Crystal  Space group  System  Functional  Remark  Result  observed
Al2BaTe4  P4/nbm, No. 125  (100) facet, 4.2 Å film  HSE06  -  E_surf 0.19 J/m²  -
Cu2Ag2Ba2Se3S  Cm, No. 8  -  r2SCAN+SOC  doubtful: the cell and its end members may not have kept one structure  mixing energy relative to BaAgCuSe2 and BaAgCuS2 in the Cmme structure -0.703 meV per atom  -
Ga6Al2N5As3  P1  neutral H interstitial, 32-atom cell  HSE06  -  electronic density of states near the Fermi level (within about 0.4 eV) 0.081 states/eV per atom  -
RhTi  Cmcm, No. 63  -  r2SCAN  -  cell volume per atom 15.1 Å³ per atom  RhTi (P4/mmm): volume 14.95 Å³/atom (diffraction)
B2 iron monosilicide  -  (110) facet, 13.5 Å film  HISS  -  calculated band gap 0.00 eV  bulk FeSi (P213): band gap 0.06 eV (electrical transport)
lutetium(III) telluride (Lu2Te3)  Fddd, No. 70  (001) facet, 18.9 Å film  r2SCAN+rVV10  -  ionization potential (IP) 5.09 eV  -
RbCa2Cl5  Immm  (100) surface, 10.5 Å film  BLYP+D3(BJ)  -  E_vac − E_CBM 1.42 eV  -
Ta2Hf5C7  C2/m, No. 12  B_C defect (site 4 of 4), 1 in 21  HSE06  -  electronic density of states near the Fermi level (within about 0.4 eV) 0.172 states/eV per atom  -
Ni2PtW  I-4m2, No. 119  (100) facet, 5.5 Å film  EAM (force field)  -  E_surf 2.23 J/m²  -
V8Au  I4/mmm  (101) surface, 5.8 Å film  PET-OMat-S (machine-learned potential)  -  E_surf 2.42 J/m²  -
MoNi2Cu  P4/mmm  (110) surface, 7.3 Å film  mBEEF  doubtful  electronic density of states near the Fermi level (within about 0.2 eV) 0.783 states/eV per atom  -
HfSnO4  Pmn21  Ta substituting for Hf, 1 in 4  r2SCAN  -  cell length a 3.202 angstrom; unit-cell edge length b 9.642 angstrom; cell length c 4.811 angstrom; average distance from the impurity site to the 6 nearest atoms 2.022 angstrom; per-atom volume change ΔV/V0 0.795 %  -
La5AgZn4  P4/mmm  (110) surface, 10.5 Å film  LDA  doubtful: the cells may differ in a second way, such as a distortion that only some of them made, so their differences needn't come from the stated change  electronic density of states near the Fermi level (within about 0.2 eV) 0.952 states/eV per atom  -
24R-SiC  R3m  Li substituting for Si (site 4 of 8), 12.5% Li  HSE06  doubtful: the moment doesn't fit the electron count, so bands are partly filled on this k-mesh  calculated highest occupied to lowest unoccupied eigenvalue gap 0.000 eV; net spin magnetisation per cell 0.722 Bohr magnetons; maximum atom-resolved spin moment 0.350 Bohr magnetons  -
TiHf2S4Se2  C2/m, No. 12  2D sheet, 2 layers  HSE12s  -  calculated band gap 1.13 eV  -
LiSrCrF6  P312  neutral Sr interstitial, 27-atom cell  PBEsol+DMFT  -  highest long-lived on-site d-electron moment in the paramagnetic (PM) phase 3.933 Bohr magnetons; highest instantaneous on-site magnetic moment of the d electrons 3.960 Bohr magnetons  -
La4As2TeS  Imma, No. 74  neutral V_Te defect, 32-atom cell  r2SCAN  -  electronic density of states near the Fermi level (within about 0.4 eV) 0.478 states/eV per atom  -
GaAu2Y3  P4/mmm, No. 123  -  SG4  -  electronic density of states near the Fermi level (within about 0.2 eV) 0.599 states/eV per atom  -
In3AlSbTe3  Immm, No. 71  -  PET-MAD-S 1.6 (machine-learned potential)  doubtful: the cell and its end members may not have kept one structure  mixing energy relative to In4SbTe3 and Al4SbTe3 in the I4/mmm structure 21.90 meV per atom  -
zinc metasilicate ilmenite  -  (11-20) facet, 4.8 Å film  PBEsol  -  E_vac − E_CBM 4.14 eV  -
Cd3Mg2S5  I-4m2, No. 119  -  PBEsol  -  calculated band gap 1.77 eV  -
Au2Mg2Ba  I4/mmm, No. 139  neutral V_Mg defect, 25-atom cell  r2SCAN  -  mean radial displacement of the defect's first coordination shell (positive outward) 0.020 angstrom; max. displacement of host atoms 0.156 angstrom  -
Sb2SeTe2  P-1, No. 2  neutral V_Te defect (site 1 of 3), 30-atom cell, from the pure elements  rev-vdW-DF2  -  E_form 1.29 eV  -
Ba2IrO4  I4/mmm  -  r2SCAN  -  cell length a 4.023 angstrom; cell length c 13.35 angstrom; crystal density 8.160 g/cm³; average nearest-neighbour interatomic distance 2.216 angstrom; minimum interatomic distance 2.011 angstrom  a = 4.03, c = 13.333 Å (K2NiF4-type layered perovskite, tetragonal)
Ca2RuAgO6  R3  neutral Ru vacancy, 40-atom cell, from the pure elements  r2SCAN  -  E_form 7.54 eV  -
Cr2La2C3  C2/m, No. 12  neutral H_i defect, 28-atom cell  OFR2  -  electronic density of states near the Fermi level (within about 0.4 eV) 0.683 states/eV per atom  -
V2CaO5  P21/m, No. 11  Pb_V defect, 1 in 8  r2SCAN50  -  calculated largest spacing between adjacent energy levels near the Fermi level 3.795 eV; calculated highest occupied to lowest unoccupied eigenvalue gap 3.795 eV; net spin magnetisation per cell 3 Bohr magnetons; maximum atom-resolved spin moment 1.043 Bohr magnetons  -
CdGaNO  Pca21  (100) surface, 11.6 Å film  PBEsol  -  ionization potential (IP) 5.52 eV  -
Ag8BaTe6  R-3, No. 148  neutral V_Ag defect (7-fold site), 30-atom cell  PBEsol  -  mean radial displacement of the defect's first coordination shell (positive outward) -0.336 angstrom; max. displacement of host atoms 0.803 angstrom  -
Y5NiPb3  P63/mcm  -  SG4  -  electronic density of states near the Fermi level (within about 0.4 eV) 0.744 states/eV per atom  -
ZnAlNO  Pca21  (100) surface, 5.5 Å film  MACE-MPA-0 (machine-learned potential)  -  E_surf 1.25 J/m²  -
In5AgCa2  I4/mmm, No. 139  neutral In_Ag defect, 32-atom cell  PBEsol  -  electronic density of states near the Fermi level (within about 0.4 eV) 0.455 states/eV per atom  -